When orthorhombic GeSi2 (space group Imm2) (biaxial ε∥ = +1.6%, (001) plane) is calculated with DFT-r2SCAN (remark: without LO-TO splitting), the highest zone-center phonon frequency is 476 cm-1. We ran HSE06@PBE on monoclinic ordered CdS0.75Se0.25 (space group Pm) and found that its calculated smallest direct gap is 1.827 eV. We ran DFT-r2SCAN on trigonal Al2Ge2O5 (space group P-3m1) (remark: doubtful: so small a gap may close between the k-points) and found that its calculated band gap is 0.05 eV. We ran DFT-r2SCAN on BaSr2Cl6 (space group P-6) (remark: doubtful) and found that its hole mass (harmonic mean over directions) is 1.400 m_e. We ran PW91 on tetragonal KO4Cl (space group I41/a) and found that its volume is 15.5 Å³/atom. Experimentally, KO4Cl (Pnma) has a volume of 14.80 Å³/atom (120 K, diffraction). When orthorhombic HfZrTi2S8 (space group Cmm2) (biaxial ε∥ = +1%, (001) plane) is calculated with DFT-PBE, the energy relative to the unstrained cell is 1.585 meV/atom and the mean in-plane stress, positive in tension is 1.264 GPa. We ran DFT-PBEsol on CdI2-type RhTe2 and found that its volume is 23.4 Å³/atom. Measurements on RhTe2 (Pa-3) find a volume of 22.27 Å³/atom (diffraction). When tetragonal MoPO5 (space group P4/n) is calculated with DFT-PBEsol (remark: doubtful), the mean electron effective mass is 1.32 m_e. When orthorhombic Na3FeO4 (space group Pmn21) (biaxial ε∥ = +0.8%, (001) plane) is calculated with DFT-PBE, the net magnetic moment is 0.38 μB/atom. We ran DFT-PBE on tetragonal ordered Zr0.5Hf0.5O2 (space group P-4m2) and found that its calculated band gap is 4.26 eV. We ran DFT-r2SCAN on rhombohedral ordered Sc0.5In0.5N (space group R-3m) and found that its elastic constant C13 is 98.50 GPa, its elastic constant C33 is 379.3 GPa, its elastic constant C44 is 92.24 GPa, its Poisson's ratio (Hill average) is 0.255, its longitudinal speed of sound in a polycrystal is 7.394 km/s and its transverse speed of sound in a polycrystal is 4.238 km/s. We ran DFT-PBEsol on orthorhombic TiSe (space group Pnma) (uniaxially strained by +0.8% along [100]) and found that its density of states within about 0.2 eV of the Fermi level is 0.530 states/eV per atom, its energy relative to the unstrained cell is 0.257 meV/atom and its uniaxial stress, positive in tension is 0.744 GPa. We ran rev-vdW-DF2 on orthorhombic HfZr2TiO8 (space group C222) (uniaxially strained by -3% along [100]) and found that its mean electron effective mass is 0.86 m_e. When orthorhombic LaSb2 (space group Cmce) (biaxial ε∥ = +1.2%, (001) plane) is calculated with DFT-PBEsol, the volume is 29.7 Å³/atom. When orthorhombic SiC (space group Pmm2) (biaxial ε∥ = -1.2%, (010) plane) is calculated with DFT-r2SCAN, the lattice constant a is 2.861 Å, the lattice constant b is 6.771 Å, the lattice constant c is 4.307 Å, the density is 3.192 g/cm³, the mean distance to the nearest neighbour is 1.814 Å and the shortest distance from C to its first shell of neighbours is 1.593 Å. In the lab, unstrained SiC (phase not stated) shows a density of 3.21 g/cm³ (platelets). We ran DFT-PBEsol on SrTiGeO5 (space group P21/c) (+1.2% biaxial strain in the (001) plane) and found that its volume is 12.9 Å³/atom. In experiments on unstrained SrTiGeO5 (P21/c), the volume is 12.75 Å³/atom (diffraction). We ran WC on tetragonal Sr2MnO4 (space group I4/mmm) (remark: not the ground state; doubtful) and found that its density of states within about 0.2 eV of the Fermi level is 0.092 states/eV per atom and its spin polarisation near the Fermi level is 99.64 %. When FeMn3Zn4 (space group P4/mmm) is calculated with LAK, the density of states within about 0.2 eV of the Fermi level is 0.501 states/eV per atom, the spin polarisation near the Fermi level is -40.83 % and the largest spin moment on one atom is 3.617 μB. We ran DFT-r2SCAN on trigonal Al4ZrC4 (space group P-3m1) (uniaxially strained by +2% along [1-100]) and found that its mean transverse strain is -0.419 %. When CuNi3 (space group Pm-3m) (at 6 GPa) is calculated with DFT-PBEsol (remark: doubtful), the net magnetic moment is 0.36 μB/atom. We ran HSE06@PBE on tetragonal HfZrGe2O8 (space group I-4) (biaxial ε∥ = +2.25%, (100) plane) and found that its calculated band gap is 5.80 eV. We ran DFT-r2SCAN on NaNb4O5F (space group P4/mmm) (+2% biaxial strain in the (001) plane) (remark: doubtful) and found that its energy relative to the unstrained cell is 14.80 meV/atom. We ran DFT-PBEsol on hexagonal HfPt6Si6 (space group P6/mmm) and found that its volume is 15.3 Å³/atom. We ran DFT-r2SCAN on orthorhombic BeGeCTe (space group I212121) (uniaxially strained by -0.8% along [100]) and found that its energy relative to the unstrained cell is 0.375 meV/atom and its uniaxial stress, positive in tension is -0.818 GPa.